Calculated properties

DFT (LDA) predicts that GaAlN2 (space group R3m) (remark: doubtful: it includes the strain energy of another functional's geometry) has a formation energy of -1.3 eV per atom.

DFT-PBEsol gives Cr4MnFeB4 (space group P4/m) a calculated band gap of 0.0 eV.

As measured, PbTe (Fm-3m) has a volume of 33.36 Å³/atom (120 K, diffraction). MACE-MPA-0 (machine-learned potential) predicts that rock-salt PbTe (space group Fm-3m) has a volume of 35 Å³ per atom.

MACE-MPA-0 (machine-learned potential) gives FeCoNi2 (space group Pmm2) (uniaxially strained by +1% along [001], zero transverse strain) an energy relative to the unstrained cell of 1.069 meV/atom and a uniaxial stress, positive in tension of 3.001 GPa.

WC predicts that Mo6C5 (space group C2/m) has a density of states within about 0.4 eV of the Fermi level of 0.598 states/eV per atom.

DFT-PBEsol gives Sn2GePb (space group P3m1) a density of states within about 0.2 eV of the Fermi level of 0.205 states/eV per atom and a mean Fermi velocity of 4.133 10⁵ m/s.

DFT-PBEsol predicts that VWC (space group Pmn21) (-0.8% uniaxial strain along [100]) has a density of states within about 0.2 eV of the Fermi level of 0.516 states/eV per atom, an energy relative to the unstrained cell of 0.999 meV/atom and a uniaxial stress, positive in tension of -3.371 GPa.

DFT-PBE predicts that CsLaTi2Se6 (space group P-6m2) (in the CsLaZr2Se6 lattice) has a density of states within about 0.2 eV of the Fermi level of 0.316 states/eV per atom.

DFT-PBE gives Sb2RuFeO6 (space group Pmm2) (remark: doubtful) a volume of 14 Å³ per atom.

DFT-r2SCAN gives Sn2CGe (space group Cm) a density of states within about 0.2 eV of the Fermi level of 0.057 states/eV per atom.

WC gives LuIn3 (space group Pm-3m) (remark: doubtful) a density of states within about 0.2 eV of the Fermi level of 0.412 states/eV per atom and a mean Fermi velocity of 8.057 10⁵ m/s.

WC gives polar orthorhombic HfO2 (space group Pca21) (+0.8% (010) biaxial strain) a hole mass (harmonic mean over directions) of 1.931 m_e, an energy relative to the unstrained cell of 1.748 meV/atom and a mean in-plane stress, positive in tension of 3.170 GPa.